- Ga3AlAs3Sb (space group P3m1): MACE-MPA-0 (machine-learned potential) elastic constant C$_{44}$ 23.43 GPa, Voigt-Reuss-Hill Poisson ratio ν$_{VRH}$ 0.290, Vickers hardness (empirical model) 4.189 GPa, longitudinal sound velocity v$_{l}$ (polycrystalline) 4.427 km/s, polycrystalline shear wave velocity 2.408 km/s, Debye temperature from elastic constants 272.5 K
- monoclinic GeSn$_{2}$N$_{4}$ (space group P2$_{1}$/m): DFT (PBEsol) electron effective mass m* 0.11 m₀
- rhombohedral MgBi$_{2}$TiO$_{6}$ (space group R3), +1.6% (0001) biaxial strain: PET-OMat-S (machine-learned potential) volume 13.3 Å3/atom
- tetragonal ScAlN$_{2}$ (space group P4/mmm), -1.6% (110) biaxial strain: DFT (PBE) (remark: without LO-TO splitting) ω$_{max}$(Γ) 651 cm^-1
- Li3La (space group P4/mmm): DFT (PBE) formation energy from the elements 0.27 eV atom⁻¹
- orthorhombic VTa$_{2}$NbO$_{8}$ (space group Cmm2): SevenNet-0 (machine-learned potential) volume 12.1 Å3/atom
- hexagonal SnSi$_{2}$ (space group P6/mmm): PW91 (remark: doubtful: it includes the strain energy of another functional's geometry) total-energy difference E − E_I-4m2 308.4 meV per atom
- tetragonal Cu$_{4}$TiS$_{4}$ (space group I-42m), (001)-plane biaxial strain: -4.5%, cell clamped out of plane: DFT-LDA strain energy per atom 51.60 meV per atom, average in-plane stress (tensile positive) -12.46 GPa
- orthorhombic Mg$_{2}$Gd$_{5}$As$_{6}$ (space group Pbam): PBE+U unit cell dimension a 11.56 angstrom, unit-cell parameter b 13.35 angstrom, c 4.130 angstrom
- trigonal CaIn$_{2}$Si$_{2}$O$_{8}$ (space group P-3c1): DFT (PBE) formation energy from the elements -2.36 eV atom⁻¹
- triclinic Te$_{2}$Se$_{7}$ (space group P1): DFT (PBEsol) longest Se bond length in the first coordination shell 2.653 angstrom
- tetragonal Au$_{4}$WO$_{4}$ (space group I4/mmm): DFT-LDA volume 14.9 Å3/atom
- trigonal GaAlN$_{2}$ (space group P3m1), ε_[0001] = -1%, uniaxial: DFT (PBEsol) hole effective mass (harmonic mean over directions) 0.693 m₀, strain energy per atom 1.198 meV per atom, uniaxial stress σ (positive in tension) -3.376 GPa
- monoclinic CsKGe$_{2}$Br$_{6}$ (space group Pm), using the CsRbGe$_{2}$Br$_{6}$ cell parameters: DFT-LDA computed direct gap E$_{g}$,dir 3.072 eV
- HfZrN2 (space group P-6m2), P-6m2 order with 50% unlike pairs: DFT (PBE) electronic DOS in a window of about ±0.4 eV centered on the Fermi energy 0.243 states/eV per atom
- monoclinic BaSb$_{2}$ (space group P2$_{1}$/m), +3% (001) biaxial strain: WC electronic DOS in a window of about ±0.2 eV centered on the Fermi energy 0.181 states/eV per atom
- hcp iridium: DFT (PBEsol) (remark: without LO-TO splitting) ω$_{max}$(Γ) 205 cm^-1
- clausthalite (lead monoselenide): PET-MAD-S 1.6 (machine-learned potential) (remark: doubtful: it includes the strain energy of another functional's geometry) formation energy from the elements -0.69 eV atom⁻¹ [measured: formation enthalpy -99.26 kJ/mol, or -0.5144 eV/atom (powder, oxide-melt solution calorimetry)]
- TaMoSeTe$_{3}$, ultrathin sheet: DFT (PBEsol) (remark: doubtful) workfunction 5.10 eV
- cubic CoNi (space group Pm-3m): r2SCAN meta-GGA net spin moment 1.28 Bohr magnetons per atom [measured: Co0.5Ni0.5 (alloy, fcc, Fm-3m): saturation moment per atom 1.173 μB (298 K)]
- Ga3Al3As5Sb (space group P3m1), +2% biaxial strain in the (0001) plane, other dimensions held: r2SCAN meta-GGA frequency of the lowest Γ-point optical mode (negative values denote imaginary frequencies) 39.30 cm^-1
- TiO2 (space group P3221), -0.8% biaxial strain in the (0001) plane: rev-vdW-DF2 frequency of the lowest Γ-point optical mode (negative values denote imaginary frequencies) 132.2 cm^-1
- CuMgO2 (space group P3m1, #156), P3m1 order with 25% unlike pairs: r2SCAN meta-GGA computed band gap E$_{g}$ 0.00 eV
- tetragonal Hf$_{2}$SeSF$_{4}$ (space group P4/mmm): DFT (PBE) volume 21.7 Å3/atom
- trigonal Ge3SSeTe (space group P3m1): r2SCAN meta-GGA Debye temperature from elastic constants 236.5 K
- orthorhombic Zr$_{2}$NTe (space group Pmm2), +3% (100) biaxial strain: RPBE volume 19.7 Å3/atom
- monoclinic Ti$_{2}$CoPtSi$_{2}$ (space group P2$_{1}$/m), ε_[100] = +3.6%, uniaxial: DFT (PBE) electronic DOS in a window of about ±0.4 eV centered on the Fermi energy 0.643 states/eV per atom
- monoclinic CrFeB$_{8}$ (space group C2/m): DFT (PBEsol) mean Fe-site bond distance (CN = 12) 2.125 angstrom
- orthorhombic WMoO$_{6}$ (space group Pmma), ordered Pmma structure with 67% unlike-atom pairs: DFT (PBEsol) computed band gap E$_{g}$ 0.19 eV
- rhombohedral MgCdSn$_{2}$O$_{6}$ (space group R3): DFT (PBEsol) frequency of the lowest Γ-point optical mode (negative values denote imaginary frequencies) 118.0 cm^-1, one-third of the trace of the high-frequency dielectric tensor 4.372, directionally averaged long-wavelength refractive index 2.091
- Ni3In (space group Pm-3m): DFT (PBEsol) net spin moment 0.17 Bohr magnetons per atom
- cubic barium dihydride (BaH$_{2}$) (space group Fm-3m): DFT (PBEsol) formation energy from the elements -0.49 eV atom⁻¹ [measured: BaH2 (Pnma): formation enthalpy -40.96 kcal/mol (298 K)]